Task: estimate the r2SCAN result for Zr2O3I2 (C2/m, monoclinic).
Answer: V/N 20.7 Å^3/atom

Q: What does optB86b-vdW give for 1T-TiS2 (P-3m1)?
A: The V/N is 18.8 Å^3/atom.
Experiment gives it a volume of 19.14 Å³/atom (diffraction).

Task: estimate the r2SCAN result for B37N35 (P3m1).
Answer: V/N 9.4 Å^3/atom

Q: What does r2SCAN give for TiVN2 (R-3m, rhombohedral) (spin-unpolarized)?
A: The V/N is 9.0 Å^3/atom.

Task: estimate the r2SCAN result for Ca4Lu2O7 (P-1).
Answer: V/N 14.3 Å^3/atom

Task: estimate the r2SCAN result for Ta3Pt (Pm-3n, cubic).
Answer: V/N 17.2 Å^3/atom

Task: estimate the r2SCAN+U result for K2CuV2O8 (P21, monoclinic).
Answer: V/N 15.5 Å^3/atom

Task: estimate the r2SCAN result for Ag8As (I4/mmm, tetragonal).
Answer: V/N 17.5 Å^3/atom

Q: What does optB86b-vdW give for BaSr2As2S6 (Cc, monoclinic) (spin-unpolarized)?
A: The V/N is 25.6 Å^3/atom.

Task: estimate the r2SCAN result for TaNi12Ge3 (P4/mmm, tetragonal).
Answer: V/N 11.3 Å^3/atom

Task: estimate the r2SCAN+U result for Ni15VSi8O32 (R-3m, rhombohedral).
Answer: V/N 9.4 Å^3/atom

Task: estimate the r2SCAN+rVV10 result for B4AsP3 (I-42m, tetragonal).
Answer: V/N 12.1 Å^3/atom

Task: estimate the r2SCAN result for KSb(PO4)2 (R-3, rhombohedral).
Answer: V/N 14.0 Å^3/atom

Task: estimate the r2SCAN result for Zr2SiAsSeS (P-4m2, tetragonal).
Answer: V/N 18.4 Å^3/atom

Task: estimate the r2SCAN result for VSeS (R3m, rhombohedral).
Answer: V/N 19.6 Å^3/atom

Q: What does r2SCAN give for LaCuSe2 (P21/c, monoclinic)?
A: The V/N is 23.4 Å^3/atom.
In the lab, it shows a volume of 23.06 Å³/atom (diffraction).